First-principles data

CdMg3SeTe3 (space group Amm2); HSE06; volume: 32.2 Å³/atom
Ca4Mg (space group I4/m); r2SCAN; volume: 38.7 Å³/atom
La2Cu3Pd3Al (space group P1); PBEsol; volume: 17.6 Å³/atom
CuPd12PtV2 (space group I4/mmm); r2SCAN; volume: 14.4 Å³/atom
ordered Sr0.5Ca0.5I2 (space group P2/m); r2SCAN+D3(BJ); volume: 43.1 Å³/atom
AlGa3NP3 (space group Cm); PBEsol; volume: 18.0 Å³/atom
FeNb2PtSn2 (space group I-42d); PBEsol; volume: 18.6 Å³/atom
Zr8Pd5Pt3Sn2Ge2Si4 (space group Cm); HSE06; volume: 19.4 Å³/atom
ZnSe (space group R3m); PET-MAD-S 1.6 (machine-learned potential); volume: 22.8 Å³/atom; vs experiment: ZnSe (F-43m): volume = 22.76 Å³/atom (diffraction)
Co6Ge2Si (space group P-62m); HSE06 (remark: doubtful: the cell isn't fully relaxed); volume: 12.6 Å³/atom
Al2HfSc4 (space group R-3m); r2SCAN; volume: 21.4 Å³/atom
As2BaCuLi (space group P4/nmm); r2SCAN; volume: 20.9 Å³/atom
Pd2PtZr (space group Cmcm); PBEsol; volume: 15.8 Å³/atom
Cu2V (space group Immm); PET-OMat-S (machine-learned potential); volume: 12.2 Å³/atom
C3SiTa2W2 (space group C2/m); PBEsol; volume: 12.1 Å³/atom
ordered Al0.5Ga1.5S3 (space group Cm); vdW-DF2; volume: 26.3 Å³/atom